Computed values

Crystal & Space group & System & Method & Remark & Highest optical phonon frequency at Γ [cm-1] & observed \\
\hline
AgIn$_2$NiBiSb & C2 & external pressure of 4 GPa & r²SCAN & without LO-TO splitting & 173 & - \\
CuSc$_2$O & R3m & under biaxial strain of +3% in the (0001) plane, other dimensions fixed & PBEsol & without LO-TO splitting & 331 & - \\
caesium peroxide & Cmce & under uniaxial strain of +0.75% in the [010] direction & GAM & without LO-TO splitting & 756 & unstrained CsO (Immm): highest zone-centre phonon 742 cm⁻¹ (by Raman scattering) \\
Rb$_2$PdF$_3$Cl & Amm2 & +2.25% [001]/[010] shear strain & r²SCAN & without LO-TO splitting & 507 & - \\
Hf5Al2 & C2/m & at 6 GPa & r²SCAN & without LO-TO splitting & 310 & - \\
CaCuSi$_3$ & I4mm & - & PBEsol & without LO-TO splitting & 396 & - \\
calcium titanium trioxide & R$\bar{3}$ & - & PBEsol & without LO-TO splitting & 692 & - \\
SbInSe3 & R3c & - & MACE-MPA-0 (machine-learned potential) & without LO-TO splitting & 168 & - \\